First-principles data

Crystal  Space group  Method  Remark  Mean atomic volume [Å3/atom]  measured
As2Bi2CsPd2Rb3  Amm2  DFT (LDA)  -  32.0  -
In3S6Sb3SeTe2  Cm  PBE+D3(BJ)  -  25.2  -
CoPd3  Pm-3m  EAM (force field)  -  14.0  -
CoPd  R-3m  MEAM (force field)  -  13.2  -
Cl3K2Na  P-3m1  DFT-PBE  -  29.0  -
ReSTe  F-43m  DFT-r2SCAN  -  21.7  volume 21.19 Å³/atom (diffraction)
MoTe4W  Pmmn  optB88-vdW  -  27.4  -
AuCa2N  Cmcm  PET-OMat-S (machine-learned potential)  -  20.2  volume 19.89 Å³/atom (diffraction)
Ni2AlBi  Pmn21  DFT (LDA)  -  15.0  -
O6Sr2TiZr  Fm-3m  PBE+U  -  13.5  -
LiFe6Ge4  R-3m  DFT-PBEsol  not the ground state  12.2  volume 13.13 Å³/atom (diffraction)
PbZn  P4/mmm  RPBE  doubtful: the k-mesh, or the interpolation on it, may be too coarse  25.3  -
As2CdFeNa2  P-4m2  DFT-PBEsol  -  20.6  -
boron monoarsenide  P63/mmc  rev-vdW-DF2  -  18.5  BAs (F-43m): volume 13.63 Å³/atom (diffraction)
Zr3S2Se2Te2  C2  r²SCAN+D3(BJ)  -  27.2  -
Al12MoTaWZr  Pmm2  EAM (force field)  -  17.1  -
Al3In3PSb5  Cm  DFT (LDA)  -  29.5  -
CGeN8Si2Sn2  Pm  DFT-PBE  -  12.1  -
CSi7  Cm  DFT-PBEsol  -  17.7  -
Al  R-3m  PET-OMat-S (machine-learned potential)  -  23.8  Al (Fm-3m): volume 16.60 Å³/atom (diffraction)
Hf2ZrSnTi4O16  C2  SevenNet-0+D3(BJ) (machine-learned potential)  doubtful: it relaxed to a cell whose proportions differ from the given one's by over 8%  10.6  -
CHf4N  Cmmm  DFT-PBEsol  -  15.5  -
Ge2NiPd  Pmn21  DFT-PBEsol  -  14.7  -
TaNb3N4  P-6m2  SevenNet-l3i5 (machine-learned potential)  -  10.9  -